formula  symmetry  system  method  remark  result  experimental value
WPt  P4/mmm  -  r2SCAN meta-GGA  doubtful: it includes the strain energy of another functional's geometry  formation energy from the elements -0.16 eV/atom  -
Nb2CSn MAX phase  -  -  r2SCAN meta-GGA  -  lattice parameter along the a axis 3.270 Å; cell parameter along the c axis 13.75 Å  a = 3.239, c = 13.87 Å (211 MAX phase, hexagonal, powder, 300 K, synchrotron XRD)
(0001) omega-phase Ti surface  -  10.4 Å thick  DFT (PBE)  -  surface energy per unit area 2.46 J m⁻²  Ti (phase not stated): mean surface energy 1.7 J/m² (high temperature, printed temperature unit doubtful)
Mg3SSeTe  Imm2  Br dopant on a S site (Br(S)), 1/5 substitution  revTPSS  doubtful: it includes the strain energy of another functional's geometry  substitution energy E_sub 1.81 eV  -
MgCdCl2Br2  Cm  -  PBE+D3(BJ)  -  reciprocal of the direction-averaged inverse hole effective mass 1.134 m_e  -
TlAuP2  R3m  neutral Au vacancy, 28-atom cell, from the pure elements  r2SCAN+rVV10  doubtful: it includes the strain energy of another functional's geometry  formation enthalpy -0.90 eV  -
Ti2SiGe  Pmmm  -1.2% biaxial strain in the (100) plane, indexed on the ordered cell  DFT (PBE)  -  D(E) averaged from about 0.4 eV below to about 0.4 eV above EF 0.649 states/eV per atom  -
SrSi2  P4332  (001) surface, 6.6 Å film  DFT (PBE)  -  surface energy per unit area 0.81 J m⁻²  -
Fe2Co3Ni3  P4mm  -  r2SCAN meta-GGA  doubtful: it includes the strain energy of another functional's geometry  formation energy from the elements -0.07 eV/atom  -
(1 0 0) HfNiSi2 surface  Pmn21  3.9 Å thick  DFT (PBE)  -  D(E) averaged from about 0.2 eV below to about 0.2 eV above EF 0.431 states/eV per atom  -
PdNi2  P-3m1  -  MEAM (force field)  -  elastic stiffness c44 64.18 GPa; Voigt-Reuss-Hill Poisson ratio ν_VRH 0.329; longitudinal sound speed in the polycrystalline material 5.343 km/s; polycrystalline transverse sound velocity 2.695 km/s; θD from the mean sound velocity 387.9 K  -
MnCo2Si  -  thin film exposing the (110) face, thickness ≈ 8 Å, Fe substituted for the outermost Co  DFT (PBEsol)  -  average nearest-neighbor distance 2.349 Å; thickness t measured between outermost atomic centres 6.072 Å; distance from a substituted site to the nearest host atom in the film 2.279 Å  -
Ge3AsP2  -  sheet  r2SCAN meta-GGA  doubtful: it includes the strain energy of another functional's geometry  formation energy from the elements -0.01 eV/atom  -
(11-20) Al3P2As surface  P3m1  9.8 Å thick  PBE+D3(BJ)  -  E_vac − E_VBM 5.55 eV  -
Ge3N4  I-43d  neutral vacancy on the Ge sublattice (V(Ge)), supercell size: 28 atoms  DFT (PBEsol)  -  calculated largest Eg near the Fermi energy 1.001 eV; calculated energy separation between the highest filled and lowest empty states 0.000 eV  -
B2NP  P3m1  -  PET-OMAD-S (machine-learned potential)  -  cell volume per atom 8.7 Å³ per atom  -